crystal & symmetry & case & method & remark & result & lab value \\
\hline
Ni$_{3}$O$_{8}$V$_{2}$ & No. 64 & - & HSE & - & highest zone-centre vibration of the computed cell 921.9 cm⁻¹; largest spin moment on one atom 1.734 μB & ordered moment 2.4 μB (single crystal, for Ni, 0.1 K, single-crystal neutron diffraction) \\
CaH$_{6}$IrK & No. 216 & - & N12 & - & Poisson's ratio (Hill average) 0.283; longitudinal speed of sound in a polycrystal 3.855 km/s; transverse speed of sound in a polycrystal 2.121 km/s; elastic Debye temperature 311.6 K & - \\
Al$_{3}$BInN$_{5}$ & No. 160 & - & GGA-PBEsol & doubtful: the cell is unstable against strain in DFT & elastic constant C11 201.7 GPa; elastic constant C12 242.0 GPa; elastic constant C13 97.96 GPa; elastic constant C33 483.9 GPa; elastic constant C44 73.54 GPa & - \\
AgAlS$_{2}$ & No. 156 & -0.5% biaxial strain in the (10-10) plane & SCAN+rVV10 & - & volume 17.9 Å³ per atom & unstrained AgAlS2 (P3m1): volume 18.14 Å³/atom (diffraction) \\
TiMo2CN2 & P3m1 & - & HSE & - & spin polarisation near the Fermi level -57.35 %; largest spin moment on one atom 0.302 μB & - \\
ordered Sn$_{0.5}$Ge$_{0.5}$S$_{0.25}$Te$_{0.75}$ & No. 160 & -1.5% biaxial strain in the (0001) plane & GGA-PBEsol & without LO-TO splitting & highest zone-center phonon 207 cm⁻¹ & - \\
cadmoselite (CdSe) & - & at 1 GPa & DD-RSH-CAM & - & calculated band gap 1.77 eV & CdSe (hexagonal, P63mc) at ambient pressure: band gap 1.8 eV \\
Cs$_{2}$H$_{2}$Pt & No. 139 & - & vdW-DF3-opt2 & - & highest zone-centre vibration of the computed cell 1934 cm⁻¹ & - \\